Calculated properties

## CoNiSiSn [No. 99], cell parameters taken from CoNiGeSi
DFT (LDA) results
mean distance to the nearest neighbour: 2.250 Å
mean distance from the Sn site to its 6 nearest neighbours: 2.401 Å

## ordered Cd0.5Zn0.5Se [No. 115], cell parameters taken from CdZnS2
DFT (PBE) results
theoretical band gap: 1.1 eV
measured: unstrained Cd0.5Zn0.5Se (alloy, F-43m): band gap = 2.1 eV (experimental value quoted from Adachi's 2009 compilation)

## cubic PbTiO3 [Pm-3m], started as Pmmm
AM05 results
energy relative to the P4mm structure: 25.99 meV/atom

## trechmannite (AgAsS2)
DFT (PBEsol) results
lattice constant a: 13.74 Å
lattice constant c: 9.018 Å
density: 5.004 g/cm³
mean distance to the nearest neighbour: 2.339 Å
measured: a = 13.98, c = 9.12 Å (trechmannite, single crystal), density = 4.77 g/cm³ (trechmannite, synthetic, X-ray density)

## GeO6Si2 [No. 21]
DFT (PBEsol) results
lattice constant a: 5.132 Å
lattice constant b: 9.031 Å
lattice constant c: 5.657 Å
density: 2.847 g/cm³
mean distance to the nearest neighbour: 1.627 Å

## ordered Hf0.5Zr0.5O2 [No. 115]
DFT (r2SCAN) results
volume: 11 Å³/atom

## AgGaSeTe [No. 9], +2.4% (001) biaxial strain
GW (G₀W₀@PBE) results
theoretical band gap: 0.8 eV

## HfS6SnZr [No. 156], -2% (0001) biaxial strain
PBE+D3(BJ) results
strain normal to the (0001) plane: 0.952 %

## BFeV [No. 189]
DFT (PBEsol) results
density of states within about 0.2 eV of the Fermi level: 0.825 states/eV per atom
spin polarisation near the Fermi level: 22.60 %

## GeLiNbO5 [No. 62], -0.5% uniaxial deformation along [100]
DFT (PBE) results
energy relative to the unstrained cell: 0.152 meV/atom
uniaxial stress, positive in tension: -0.527 GPa

## B2InN3 [No. 8]
PET-OMAD-S (machine-learned potential) results
formation energy: -0.7 eV/atom

## BIn2N3 [No. 36]
DFT (PBE) results
hole mass (harmonic mean over directions): 0.902 m_e